Computed values

HgS$_{2}$Zn (P3m1), (11$\bar{2}$0) face, film 7.9 angstroms in thickness | HSEsol | theoretical minimum direct band gap 2.483 eV
GeO$_{4}$Si (Cmmm), (100) face, film 12.3 angstroms in thickness | HSE06@PBE | theoretical minimum direct band gap 4.465 eV
SSe$_{3}$W$_{2}$ (C2/m), atomically thin sheet, 2L | HSE06@PBE | theoretical minimum direct band gap 1.959 eV
HgS$_{2}$SeZn$_{2}$ (Imm2), (100) face, film 3.9 angstroms in thickness | PBEsol | theoretical minimum direct band gap 2.016 eV
RbSrCO3F (P-6m2), (11-20) surface, 10.5 Å film | HSE06 | theoretical minimum direct band gap 5.120 eV
MoS$_{4}$W (C2/m) | PBE | theoretical minimum direct band gap 1.591 eV; vs lab value: MoS4W (alloy, P63/mmc): smallest direct gap 1.85 eV (photoluminescence)
Ga$_{2}$S$_{4}$Zn (R$\bar{3}$m), atomically thin sheet, 2L | HSEsol | theoretical minimum direct band gap 2.279 eV
2H-SZn, (10$\bar{1}$0) face, film 9.8 angstroms in thickness | HSE06@PBE | theoretical minimum direct band gap 3.514 eV; vs lab value: bulk SZn (2H, P63mc): band gap 3.91 eV (2 K, gap at Gamma)
AsNaSr (P$\bar{6}$2m) | PBE0@PBE | theoretical minimum direct band gap 2.288 eV
reidite (O$_{4}$SiZr) (I4$_{1}$/a), (001) face, film 10.5 angstroms in thickness | HSE06@PBE | theoretical minimum direct band gap 6.316 eV
SeTe$_{4}$Zn$_{5}$ (R3m), (11$\bar{2}$0) face, film 8.5 angstroms in thickness | r²SCAN | theoretical minimum direct band gap 2.222 eV
CdO$_{2}$Pb (P2$_{1}$/m), (010) face, film 4.0 angstroms in thickness | HSE06@PBE | theoretical minimum direct band gap 3.624 eV
GeSSeSn (R3m), (11$\bar{2}$0) face, film 8.0 angstroms in thickness | HSE06@PBE | theoretical minimum direct band gap 1.628 eV
Ge$_{2}$Sc$_{2}$Se$_{5}$ (P$\bar{3}$m1) | rVV10 | theoretical minimum direct band gap 0.839 eV
ilmenite NaNbO$_{3}$, (10$\bar{1}$1) face, film 13.4 angstroms in thickness | HSE06+D3(BJ) | theoretical minimum direct band gap 5.475 eV; vs lab value: bulk NaNbO3 (Pbcm): smallest direct gap 4.45 eV (295 K, spectroscopic ellipsometry)
Mo$_{2}$S$_{3}$Se (Pm), atomically thin sheet, 2L | HSE06@PBE | theoretical minimum direct band gap 2.024 eV